[PET-OMat-S (machine-learned potential)] IrPtCu6 [P-6m2, No. 187]: atomic volume = 13 Å^3/atom
[LDA] wurtzite MgTe [P63mc], +2.4% biaxial strain in the (0001) plane: atomic volume = 34 Å^3/atom [observed: unstrained MgTe (P63mc): volume 33.00 Å³/atom (diffraction)]
[PBEsol] ordered Ga0.75Al0.25As0.75Sb0.25 [P3m1, No. 156]: atomic volume = 24 Å^3/atom
[PBE] NaYF4 [R-3m]: atomic volume = 15 Å^3/atom